DFT results

At the HSE level, WMo2Te4Se2 (P3m1) shows a calculated E_gap of 0.9 eV.
At the HSE level, Mg2Sb (P4/nmm) shows a calculated E_gap of 0.0 eV.
At the HSE level, MgNi2O3 (Immm) shows a calculated E_gap of 4.8 eV.
At the HSE level, Tl3Ho2BiTe6 (C2/m) (remark: 4f levels left out) shows a calculated E_gap of 0.8 eV.
According to GW (G0W0@r2SCAN), IrP3O9 (P-1) has a calculated E_gap of 5.4 eV.
At the HSE level, Ba2CuSbO6 (I4/mmm) shows a calculated E_gap of 0.9 eV.
At the HSE level, BaCuMnSe3 (P21/m) shows a calculated E_gap of 0.0 eV.
At the HSE level, CsTl2OsCl8 (P2/m) shows a calculated E_gap of 0.9 eV.
At the r²SCAN level, AgCu3Se3 (R-3) shows a calculated E_gap of 0.0 eV.
At the r²SCAN level, CsTaN2 (I-42d) shows a calculated E_gap of 2.6 eV. As measured, CsTaN2 (Fd-3m) has a band gap of 2.2 eV (powder, diffuse reflectance).
At the HSE level, Sc6GeSi2S3 (C2/m) shows a calculated E_gap of 0.0 eV.
According to r2SCAN+rVV10, C14H11Br2N3O2 (P-1) has a calculated E_gap of 2.7 eV.
At the HSE level, C8H14N4O6P2 (P-1) shows a calculated E_gap of 4.0 eV.
According to r2SCAN+rVV10, C6H5FN2O4 (Pc) has a calculated E_gap of 3.7 eV.
According to r2SCAN+rVV10, Sr3In2O5Br2 (I4/mmm) has a calculated E_gap of 2.4 eV.
According to HSE, LaCo2SnSb (P4/nmm) has a calculated E_gap of 0.0 eV.
According to r²SCAN, Rh8InSb2 (Immm) has a calculated E_gap of 0.0 eV.
According to HSE, FeNiSi (Pnma) has a calculated E_gap of 0.0 eV.
At the r²SCAN level, Zr2Cr4Co3C3 (C2/c) shows a calculated E_gap of 0.0 eV.
According to r2SCAN+rVV10, Cs2BaSrBr6 (P21/c) has a calculated E_gap of 5.2 eV.
According to HSE, RbCeNiS3 (Cmcm) has a calculated E_gap of 1.6 eV.
At the r²SCAN level, Ba2Sr2Cu3CoO12 (Pm) shows a calculated E_gap of 0.0 eV.
According to HSE, CsRb2CrO4 (I-42m) has a calculated E_gap of 2.3 eV.
At the HSE level, KPuVO5 (C2/c) shows a calculated E_gap of 2.6 eV.